Calculated properties

trigonal Se₈Sn₃Zr [P3̄m1] by optB88-vdW → volume 27.2 Å^3/atom
orthorhombic CaO₃Ti, (100) surface, film 8.2 angstroms in thickness by SevenNet-l3i5 (machine-learned potential) → surface energy 0.95 J/m²
trigonal Ge₃O₈Si [P3] by PBE → theoretical density 2.939 g cm⁻³, average nearest-neighbor distance 1.698 Å, lattice constant a 5.172 Å, lattice parameter c 9.121 Å, mean Si–neighbor distance (4 nearest neighbors) 1.631 Å, mean Ge–neighbor distance (4 nearest neighbors) 1.755 Å
BP, Ge substituting for B in a sheet, 1 in 16 by optB86b-vdW (remark: doubtful) → total spin moment ms of the cell 0.986 Bohr magnetons
trigonal In₃Ni₂ [P3̄m1], (101̄0) surface, film 11.5 angstroms in thickness by PBE → average nearest-neighbor distance 2.617 Å, film thickness measured between the outermost atomic centers 10.48 Å, minimum atomic pair distance r_min 2.509 Å
In2AlN3 [Cmc21], neutral Al vacancy, 24-atom cell by PBE (remark: doubtful: the moment doesn't fit the electron count, so bands are partly filled on this k-mesh) → total spin moment ms of the cell 2.877 Bohr magnetons, largest local spin magnetic moment μ_spin 0.484 Bohr magnetons
HfPt₃S₃Se₃Te₂, atomically thin sheet by PBE (remark: doubtful: it includes the strain energy of another functional's geometry) → enthalpy of mixing from the two-dimensional end members HfPt₃S₃Se₅ and HfPt₃S₃Te₅ of the same structure type 4.878 meV atom⁻¹
monoclinic Ga₄Se₃Te [P2/m], atomically thin sheet, 1 layer thick by r2SCAN+D3(BJ) → average nearest-neighbor distance 2.468 Å, separation of the outermost nuclei along the surface normal 4.931 Å, lattice constant a 3.841 Å, cell length b 6.623 Å
tetragonal AsTa [I4₁md], (100) surface, film 5.1 angstroms in thickness by PBEsol → surface energy 2.60 J/m²
orthorhombic PtSn₄ [Ccce], (001) surface, film 12.8 angstroms in thickness by r2SCAN → DOS near EF (about ±0.2 eV) 0.423 states/eV per atom
rhombohedral Al₂InO₆Sc [R3] by MACE-MPA-0+D3(BJ) (machine-learned potential) → ΔEf -2.93 eV/atom
trigonal BaSi₂ [P3̄m1], La substituting for Ba, 1 of 9 replaced by PBE → ΔE_sub -0.46 eV
FeGa3 [P42/mnm], Ge substituting for Ga (3-fold site), 8.33% Ge by PBEsol → total spin moment ms of the cell 0.949 Bohr magnetons, largest local spin magnetic moment μ_spin 0.296 Bohr magnetons
rhombohedral GePt₂SiTi₂ [R3m], neutral Ge-on-Ti antisite (site 1 of 2), 24-atom cell, μi = μi(pure element) by PBEsol → defect formation enthalpy ΔHf 2.19 eV
c-Si, (111) surface, slab thickness 6.3 Å, H-passivated by PBEsol → VBM depth below vacuum 4.89 eV
monoclinic NbO₄Y [P2/c], W substituting for Nb, 1 of 4 replaced by RPBE → total spin moment ms of the cell 1 Bohr magnetons, largest local spin magnetic moment μ_spin 0.629 Bohr magnetons
rhombohedral CdMgO₆Sn₂ [R3], neutral vacant Sn site (site 2 of 2), 40-site supercell by PBE+D3 → total spin moment ms of the cell 4 Bohr magnetons, largest local spin magnetic moment μ_spin 0.569 Bohr magnetons
rock-salt OZn [Fm3̄m], (001) surface, film 10.7 angstroms in thickness by PBE → surface energy 0.60 J/m²
cubic TaW [Pm3̄m], (110) surface, film 6.9 angstroms in thickness by r2SCAN → DOS near EF (about ±0.2 eV) 0.878 states/eV per atom
MgHg2Zn3O6 [C2], (100) surface, 10.1 Å film by PBEsol → average nearest-neighbor distance 1.958 Å, film thickness measured between the outermost atomic centers 8.537 Å, minimum atomic pair distance r_min 1.865 Å
monoclinic Al₃Ga₂NP₄ [Cm] by SevenNet-0 (machine-learned potential) → lowest optical phonon frequency at Γ (imaginary shown as negative) 86.76 cm^-1
monoclinic NbS₃SeSn [Cm], atomically thin sheet, 2-layer by LDA → electron work function 5.68 eV
monoclinic GeSiSn [C2/m], (110) surface, slab thickness 7.9 Å, H-passivated by PW91 → VBM depth below vacuum 5.00 eV
TiVO4 [Cmmm], (010) surface, 13.0 Å film by vdW-DF → DOS near EF (about ±0.2 eV) 0.359 states/eV per atom, DOS spin polarization near EF 99.98 %, largest local spin magnetic moment μ_spin 1.083 Bohr magnetons
WS2, sheet by HSE06 → electron affinity 3.62 eV
In3PAsSb [P3m1], (11-20) surface, 8.7 Å film by HSEsol → computed band-gap energy 1.51 eV
alpha-Ga₂O₃, As substituting for O, doped with 8.33% arsenic by PBEsol → total spin moment ms of the cell 0.998 Bohr magnetons, largest local spin magnetic moment μ_spin 0.328 Bohr magnetons
TaNb4VN6 [P-6] by r2SCAN → DOS near EF (about ±0.4 eV) 0.196 states/eV per atom, formation energy referenced to the P6̄ phases of Ta₅VN₆ and Nb₅VN₆ 1.181 meV atom⁻¹
Bi₂InS₂SbTe₄, neutral Bi-on-S antisite (next to 3 Bi, 2 In and 1 Sb) in a sheet, 20-site supercell by LAK (remark: doubtful) → total spin moment ms of the cell 0.146 Bohr magnetons, largest local spin magnetic moment μ_spin 0.032 Bohr magnetons
HfTiO4 [P21/m], (010) surface, 5.5 Å film by PBE → VBM depth below vacuum 7.30 eV
monoclinic LaNbO₈ScTa [C2] by MACE-MPA-0 (machine-learned potential) → VRH shear modulus G 32.21 GPa, Hill Young's modulus EH 89.63 GPa, maximum zone-centre phonon frequency ω_max of the modelled cell 769.7 cm^-1, formation energy referenced to the C2 phases of LaScNb₂O₈ and LaScTa₂O₈ 1.216 meV atom⁻¹, polycrystalline Poisson's ratio ν (Hill average) 0.391, longitudinal wave velocity of the polycrystalline aggregate 5.333 km/s
anti-CdCl2-type Cs₂O [R3̄m] by PBEsol → volume 33.8 Å^3/atom [lab value: volume 33.10 Å³/atom (diffraction)]